DFT results

Calculations on Al2Ti3Zn in P4/mmm with DFT-LDA yield a calculated bandgap of 0.0 eV.

As measured, bulk FeIn2S4 (alloy, Fd-3m) has a band gap of 1.38 eV (300 K, optical transmission). With GGA-PBEsol, we obtain for a (101)-oriented surface of FeIn2S4 in I-42m (4.9 Å slab) a calculated bandgap of 0.0 eV.

Calculations on Se2TaTe2Zr in C2/m with optB88-vdW yield a calculated bandgap of 0.0 eV.

With N12-SX, we obtain for a (110)-oriented surface of Cs2H6NaSc in Fm-3m (9.4 Å slab) a calculated bandgap of 3.9 eV.

Calculations on a (100)-oriented surface of AgAsLi2S4 in I-42m (11.1 Å slab) with sX-LDA yield a calculated bandgap of 2.1 eV.

Calculations on a (100)-oriented surface of Au5Pd4 in I4/mmm (17.0 Å slab) with GGA-PBEsol yield a calculated bandgap of 0.0 eV.

Calculations on a (110)-oriented surface of Sc8Y in I4/mmm (6.9 Å slab) with HSE yield a calculated bandgap of 0.0 eV.

With HISS, we obtain for a (100)-oriented surface of La5NiTe2 in Pbam (8.1 Å slab) a calculated bandgap of 0.0 eV.

Calculations on ordered In0.2Al0.2Ga0.6Sb in Cm with evGW0@r2SCAN yield a calculated bandgap of 1.0 eV.

Calculations on the (001) surface of Sc4CSn2 in I4/mmm (7.4 Å film) with r²SCAN yield a calculated bandgap of 0.4 eV.

With r²SCAN, we obtain for ordered Hf0.25Zr0.25Ti0.5NbGe in Amm2 a calculated bandgap of 0.0 eV.

With HSE, we obtain for PtCu5Ni in P1 a calculated bandgap of 0.0 eV.

Calculations on BiSb3Ti4 in R3 with r²SCAN yield a calculated bandgap of 0.0 eV.

Calculations on a thin (100)-oriented layer of N5Zr4 (approximately 11 Å thick) with DFT-LDA yield a calculated bandgap of 0.0 eV.

With GGA-PBEsol, we obtain for a (010)-oriented surface of Mg2SiZn in Amm2 (9.7 Å slab) a calculated bandgap of 0.0 eV.

Calculations on the (100) surface of NaLaTiO4 in P4/nmm (5.6 Å film) with AM05 yield a calculated bandgap of 2.4 eV.

With GGA-PBEsol, we obtain for OS5W2 in I4/mmm a calculated bandgap of 0.0 eV.

Calculations on Cs3IrH6 in Fm-3m with HSE yield a calculated bandgap of 4.2 eV.

With r²SCAN, we obtain for a (11-20)-oriented surface of CuGeTi in P63mc (6.1 Å slab) a calculated bandgap of 0.0 eV.

With v2-sregTM, we obtain for a (100)-oriented surface of Ga2HfZr2 in P4/mbm (7.2 Å slab) a calculated bandgap of 0.0 eV.

With DSH, we obtain for tetragonal zircon BiO4V in I41/amd a calculated bandgap of 4.7 eV.

Calculations on a (100)-oriented surface of MoNi2Si2 in P4/mbm (16.8 Å slab) with GGA-PBEsol yield a calculated bandgap of 0.0 eV.

Measurements on Pb0.8Sn0.2Te (alloy, Fm-3m) find a band gap of 0.21 eV (300 K, p-type, electrolyte contact, near-surface region, capacitance-voltage extrapolation). Calculations on Pb4SnTe5 in I4/mmm with HSE03 yield a calculated bandgap of 0.8 eV.

Calculations on a (010)-oriented surface of Ag2RaS4Sn in I222 (14.5 Å slab) with HSE yield a calculated bandgap of 2.1 eV.